formula	symmetry	system	lab value	functional	remark	result
Cd3Zn5S8	P3m1	-	-	PET-MAD-S 1.6 (machine-learned potential)	-	volume 21.6 Å³ per atom
Mo4SSe7	Cm	at 3 GPa	-	vdW-DF	-	volume 21.2 Å³ per atom
ZrTa3Si2	Pmc21	-	-	DFT-PBE	-	cell parameter a 5.149 angstrom; length of lattice vector b 6.283 angstrom; c-axis lattice parameter 6.285 angstrom; density 11.28 g/cm^3; mean NN distance 2.626 angstrom; minimum first-shell coordination distance d_min of Zr 2.725 angstrom
HfTiTaN3	P-3m1	+1.5% biaxial strain in the (0001) plane, other dimensions held	-	DFT (r2SCAN)	-	DOS within ~0.4 eV of EF 0.381 states/eV per atom
PbSrCuO3	Imm2	-	-	SevenNet-l3i5 (machine-learned potential)	without LO-TO splitting	highest Γ-point phonon frequency 489 cm-1
6H-zinc(II) selenide	-	-1.5% uniaxial strain along [1-100]	unstrained ZnSe (phase not stated): hole mass = 0.6 m_e (300 K, zincblende and wurtzite not distinguished)	RPBE	-	hole effective mass mh* harmonically averaged over directions 0.285 m_e
InGa5As6	P3m1	-	-	GFN1-xTB (tight binding)	-	volume 24.2 Å³ per atom
H2SeO3	P1	at 2 GPa	-	r2SCAN+D3(BJ)	-	electron effective mass 1.04 m_e
LiNbO3-type MgTiO3	R3c	-	MgTiO3 (R-3): highest zone-centre phonon = 714 cm⁻¹ (powder, 293 K, Raman spectroscopy)	DFT-PBE	without LO-TO splitting	highest Γ-point phonon frequency 763 cm-1
half-Heusler titanium cobalt antimonide	F-43m	-1.2% biaxial strain in the (111) plane	-	DFT-PBE	-	calculated direct band gap 1.703 eV
Hf2Au3In3	Amm2	-	-	DFT-PBEsol	doubtful	density 13.79 g/cm^3
Cu2TiSnO6	R3	-	-	SevenNet-0 (machine-learned potential)	-	C11 197.1 GPa; C12 147.3 GPa; C13 66.47 GPa; C33 123.8 GPa; C44 -37.32 GPa
lead(II) chloride	-	nanosheet, +4.5% biaxial strain in its plane	-	WC	-	VBM depth below vacuum 7.18 eV
HfMo2N3	P-3m1	-	-	PET-OMat-S (machine-learned potential)	-	energy relative to the P-6m2 ordering -3.709 meV per atom
O3I	-	nanosheet	-	DFT (r2SCAN)	-	calculated direct band gap 2.383 eV
PtNiSi2	Cc	-	-	DFT-PBE	-	DOS within ~0.4 eV of EF 0.275 states/eV per atom; energy relative to the Pmc21 ordering 3.150 meV per atom